First-principles data

Crystal & Space group & System & Theory & Remark & Result & experiment \\
\hline
TlMgVO4 & No. 1 & - & DFT-HSE06 & - & calculated band gap 4.73 eV & - \\
CeV2O7 & Cmc21 & - & a learned potential, on a structure that the potential relaxed and DFT didn't & - & volume by a learned potential, on a structure that it relaxed and DFT didn't 11.65 Å³ per atom; formation energy by a learned potential, on a structure that it relaxed and DFT didn't -2.739 eV per atom; energy above rivals by a learned potential, on a structure that it relaxed and DFT didn't 36 meV per atom & - \\
CsLiMn2As2 & P4/nmm & - & r2SCAN+rVV10 & - & volume 23.0 Å³/atom & - \\
Ta2W4GeB & No. 47 & - & DFT-r2SCAN & - & shear modulus 133 GPa; Young's modulus 342 GPa & - \\
MnReF6 & R-3 & - & r2SCAN+U & - & calculated least direct gap 3.54 eV & - \\
Tl3Hg2F7 & No. 139 & - & DFT-HSE06 & - & calculated least direct gap 4.13 eV & - \\
Cs3Bi2Br9 & No. 155 & - & r2SCAN+rVV10 & - & volume 41.3 Å³/atom & Cs3Bi2Br9 (P-3m1): volume = 38.79 Å³/atom (diffraction) \\
Cu3Cl4 & No. 121 & - & r2SCAN+rVV10 & the magnetic order is undecided & largest atomic moment 0.25 μB; magnetisation 0.08 T; size of the spin polarisation at Fermi level 81 %; lead of parallel spins over the best other order 4 meV per magnetic atom & - \\
Tl3Ni2MnCl9 & R-3m & - & r2SCAN+U+rVV10 & - & volume 23.7 Å³/atom & - \\
TaTc2Si & No. 225 & - & DFT-r2SCAN & - & density 11.63 g/cm³; energy above competing phases 15 meV/atom; cohesive energy 6.82 eV/atom; states at Fermi level 0.56 per eV per atom & - \\
KCd3InO5 & No. 160 & - & DFT-r2SCAN & - & shear modulus 33 GPa; Young's modulus 91 GPa & - \\
AlPO4 & No. 5 & temperature: 1200 & PET-MAD, by heating in classical dynamics & - & temperature of its mean structure's first change of symmetry in dynamics under a universal potential 112 K & - \\
Rb2Mo3AuAs3 & P21/m & - & r2SCAN+rVV10 & - & volume 25.0 Å³/atom & - \\
RbMn2PPo & I4mm & - & DFT-r2SCAN & - & largest altermagnetic splitting 0.86 eV; mean altermagnetic splitting 0.276 eV; lead of the best altermagnetic order over the best other 2.4 meV per magnetic atom & - \\
Co3Ni2Zn & No. 12 & - & r2SCAN+rVV10 & - & volume 10.9 Å³/atom & - \\
NaBe2(BO3)F2 & No. 150 & - & DFT-r2SCAN & - & magnetic moment 0.00 μB/atom & - \\